Calculated properties

crystal; space group; system; method; remark; result; experiment
Hf₂CH; R3̄m, rhombohedral; -; GGA-PBEsol; -; "cell parameter a 3.280 angstrom; c-axis length 15.49 angstrom"; -
C₅Ge₃; P4̄3m, cubic; Ge-site Si, 1 out of 24; PET-OMAD-S (machine-learned potential); -; energy of substitution -1.29 eV; -
quartz (O₂Si); P3₂21, trigonal; (0001) surface plane, film thickness 16.3 Å; r2SCAN meta-GGA; -; surface energy per unit area 2.57 J/m^2; O2Si (quartz, P3121): mean surface energy = 0.78 J/m² (powder)
Al2AsP; P3m1; (11-20) surface, 9.8 Å film; GGA-PBE; -; theoretical lowest direct bandgap 1.822 eV; -
CuRh₂; I4/mcm, tetragonal; (101) surface plane, film thickness 3.7 Å; GGA-PBE; -; "density of electronic states g(E) within roughly 0.2 eV on either side of the Fermi level 1.616 states/eV per atom; largest single-site spin moment (m_max) 0.001 μ_B"; -
orthorhombic GeNi; -; (100) surface plane, film thickness 13.5 Å; PBE+rVV10L; doubtful: it includes the strain energy of another functional's geometry; surface energy per unit area 2.00 J/m^2; -
NiPd; R3̄m, rhombohedral; (112̄0) surface plane, film thickness 4.0 Å; DFT-LDA; -; "density of electronic states g(E) within roughly 0.2 eV on either side of the Fermi level 1.885 states/eV per atom; spin polarization near EF -72.39 %; largest single-site spin moment (m_max) 0.923 μ_B"; -
NbO₈TaW₂; Cmm2, orthorhombic; (010) surface plane, film thickness 10.5 Å; r2SCAN meta-GGA; -; work function φ 4.40 eV; -
MoN₂Ti; P6̄m2, hexagonal; (112̄0) surface plane, film thickness 8.5 Å; GGA-PBEsol; -; surface energy per unit area 2.92 J/m^2; -
SiSn; F4̄3m, cubic; -; MACE-MPA-0 (machine-learned potential); -; average volume per atom 27.3 Å^3/atom; -
MoSeTe; P3̄m1, trigonal; freestanding sheet, 2 layers thick; PBE+D3(BJ); -; CBM depth below vacuum 3.54 eV; -
In₂O₃; C2/c, monoclinic; (001) surface plane, film thickness 7.9 Å; HSE06@PBE; -; CBM depth below vacuum 4.78 eV; In2O3 (Ia-3): electron affinity = 4.5 eV
C₅Ta₄Zr; C2/m, monoclinic; neutral C monovacancy (next to 5 Ta and 1 Zr), 30-atom simulation cell, with respect to the elemental phases; GGA-PBE; -; defect formation energy 0.56 eV; -
AlB₂Fe₂ MAB phase; -; neutral Fe on the Al site, supercell size: 25 atoms; GGA-PBE; -; largest atomic shift in the host crystal 0.071 angstrom; -
GaN₃Sc₂; P3̄m1, trigonal; Ga-site Si, 1 out of 4; r2SCAN meta-GGA; doubtful: it includes the strain energy of another functional's geometry; energy of substitution -0.02 eV; -
HfO₄W; Pmn2₁, orthorhombic; (100) surface plane, film thickness 4.5 Å; r2SCAN meta-GGA; -; E_vac − E_VBM 2.61 eV; -
CsCl-type CuY; -; -; TPSS; -; theoretical E_gap 0.00 eV; band gap = 0 eV (B2 (CsCl type), a metal, no gap)
6R-CaSi2; R-3m; neutral Si vacancy (site 2 of 2), 24-atom cell; r2SCAN meta-GGA; -; "average outward displacement of the defect's nearest neighbors 0.067 angstrom; largest atomic shift in the host crystal 0.143 angstrom"; -
Ge₂N₄Sn; R3m, rhombohedral; -; PET-MAD-S 1.6 (machine-learned potential); -; "C44 118.5 GPa; maximum zone-centre phonon frequency ω_max of the modelled cell 877.0 cm⁻¹"; -
AlN; -; (101̄0) surface plane, film thickness 16.2 Å; PBE+D3(BJ); doubtful: it includes the strain energy of another functional's geometry; surface energy per unit area 2.60 J/m^2; -
cubic perovskite F₃MgRb; -; -; PBE+D3; -; "longitudinal acoustic velocity (polycrystalline average) 5.603 km/s; polycrystalline transverse sound velocity 3.326 km/s; Debye temperature from elastic constants 453.9 K"; -
Hf2ZrS6; C2/m; sheet, 2 layers; PBE+D3(BJ); doubtful; electron effective mass 0.46 m₀; -
anti-K2NiF4-type Ca₄OP₂; -; (100) surface plane, film thickness 4.5 Å; HSE06 hybrid DFT; -; theoretical lowest direct bandgap 1.552 eV; -
O₃Y₂; R3̄c, rhombohedral; (0001) surface plane, film thickness 7.6 Å; DFT-LDA; doubtful: it includes the strain energy of another functional's geometry; surface energy per unit area 1.64 J/m^2; O3Y2 (cubic, Ia-3): mean surface energy = 1.66 J/m² (surface enthalpy)
C₂GeSi₃; Pm, monoclinic; -; r2SCAN meta-GGA; doubtful: it includes the strain energy of another functional's geometry; mixing enthalpy with respect to Pm SiGe and Pm SiC 3.017 meV/atom; -
Hf₅Te₄; I4/m, tetragonal; (001) surface plane, film thickness 7.6 Å; PET-OMAD-S (machine-learned potential); -; surface energy per unit area 1.25 J/m^2; -
AsIn₃PSb; Imm2, orthorhombic; -; PBE+D3(BJ); -; theoretical E_gap 0.00 eV; -
Pd; Fm-3m; (001) surface, 15.5 Å film; PW91; -; density of electronic states g(E) within roughly 0.2 eV on either side of the Fermi level 2.146 states/eV per atom; -
Mo₃S₂Te₆V; Pmm2, orthorhombic; Te-site Bi (next to 2 Mo and 1 V), 16.7% Bi-doped; rev-vdW-DF2; doubtful: the average over energy may be far from the value at the Fermi level itself, and can even change the other way; density of electronic states g(E) within roughly 0.4 eV on either side of the Fermi level 0.387 states/eV per atom; -
L12 In₃Sc; -; (111) surface plane, film thickness 10.3 Å; PET-OMat-S (machine-learned potential); -; surface energy per unit area 0.51 J/m^2; -
ClFeO; Pmmn, orthorhombic; freestanding sheet, layer count 1; rev-vdW-DF2; not the ground state; "mean NN distance 2.049 angstrom; distance between the outermost atomic planes 5.158 angstrom; cell parameter a 3.251 angstrom; unit-cell edge length b 3.732 angstrom"; -
Rh2O3(II)-type Al₂O₃; -; -; rSCAN; -; theoretical E_gap 6.45 eV; Al2O3 (R-3c): band gap = 8.8 eV